Calculated properties

| Crystal | Symmetry | System | Functional | Ionization energy [eV] | measured |
|---|---|---|---|---|---|
| (010)-oriented ordered Ga0.75Al0.25As surface | Cm, no. 8 | film 10.2 angstroms in thickness | SCAN | 5.42 | - |
| (100)-oriented BaSrTiO4 surface | I4mm, no. 107 | film 3.9 angstroms in thickness | PBE | 3.97 | - |
| Zn5Se4Te | R3m | (11-20) surface, 8.0 Å film | PBEsol | 5.60 | - |
| (11-20)-oriented O3-type NaCoO2 surface | - | film 7.2 angstroms in thickness | PBE+U | 3.46 | - |
| GaAlB2N4 | P3m1 | (11-20) surface, 4.3 Å film | PBE0@PBE | 6.25 | - |
| InGaAlP3 | Cm | (010) surface, 4.0 Å film | PBE0@PBE | 6.52 | - |
| β-PbO | - | two-dimensional crystal, 2-layer | HSEsol | 5.39 | - |
| ordered SnSe0.5S1.5 | P-3m1, no. 164 | two-dimensional crystal, 2-layer | PBE+D3(BJ) | 6.42 | - |
| (11-20)-oriented ordered In0.5Ga0.5As0.5P0.5 surface | P3m1, no. 156 | film 4.1 angstroms in thickness | LDA | 5.75 | - |
| HfZrC2 | R-3m | (10-10) surface, 3.8 Å film | PBE | 3.34 | - |
| Sr2SeS | P4/mmm | (110) surface, 6.2 Å film | r²SCAN | 4.78 | - |
| (11-20)-oriented PbSnSSe surface | R3m, no. 160 | film 6.3 angstroms in thickness | PBEsol | 4.27 | - |
| (100)-oriented ordered Ca0.5Sr0.5O2 surface | I422, no. 97 | film 9.7 angstroms in thickness | PBE | 3.75 | - |
| wurtzite BP | P63mc | (10-10) surface, 8.3 Å film | rSCAN | 5.34 | - |
| demicheleite-(I) (BiSI) | - | (010)-oriented surface, film 8.4 angstroms in thickness | LAK | 6.32 | BiSI (Pnma): ionisation energy 6.1 eV (approximate; BiOI contamination observed on sample surface) |
| (010)-oriented In3PSb2 surface | Imm2, no. 44 | film 20.1 angstroms in thickness | PBEsol | 4.56 | - |
| YCl3 | C2/m, no. 12 | two-dimensional crystal, 1 layer thick | LDA | 8.43 | - |
| (110)-oriented thortveitite-type Y2Si2O7 surface | - | film 10.8 angstroms in thickness | PBEsol | 6.34 | - |
| (010)-oriented AlTaO4 surface | Pbcn, no. 60 | film 11.3 angstroms in thickness | HSE06@PBE | 8.33 | - |
| ordered Sn0.5Ge0.5Se | P21/m, no. 11 | two-dimensional crystal, 2-layer | PBEsol | 4.74 | - |
| (010)-oriented Ta2O5 surface | Pmmn, no. 59 | film 19.7 angstroms in thickness | HSE06@PBE | 6.84 | - |
| (11-20)-oriented PbZnS2 surface | R3m, no. 160 | film 7.8 angstroms in thickness | r²SCAN | 5.32 | - |
| (001)-oriented Si surface | - | 6.8 Å layer with hydrogen surface passivation | PBEsol | 5.24 | - |
| wurtzite GaN | P63mc | (10-10) surface, 11.0 Å film | PBEsol+D3(BJ) | 5.77 | GaN (P63mc): ionisation energy 7.5 eV (p-type; sum of electron affinity and band gap) |
| Sb2Te3 | R-3m, no. 166 | two-dimensional crystal, 1 layer thick | WC | 4.95 | - |
| (010)-oriented BaAg2TiSe4 surface | I222, no. 23 | film 3.7 angstroms in thickness | PBEsol | 5.59 | - |
| (010)-oriented ordered Zr0.25Ti0.75O2 surface | Cmmm, no. 65 | film 9.8 angstroms in thickness | HSE06 | 8.12 | - |
| (010)-oriented ordered CdSe0.4Te0.6 surface | Cm, no. 8 | film 9.1 angstroms in thickness | LDA | 5.62 | - |
| WS2 | P63/mmc, no. 194 | two-dimensional crystal, 2-layer | LDA | 5.50 | WS2 (R3m): ionisation energy 5.74 eV (film, 1 layer) |
| KF | Fm-3m | (001) surface, 8.1 Å film | TPSS | 5.99 | KF (Fm-3m): ionisation energy 10.44 eV (photoelectric threshold) |
| (11-20)-oriented LiGaAsI surface | R3m, no. 160 | film 8.3 angstroms in thickness | HSE06@PBE | 5.56 | - |
| beta-Si3N4 | P63/m | (0001) surface, 4.4 Å film | PW91 | 5.89 | - |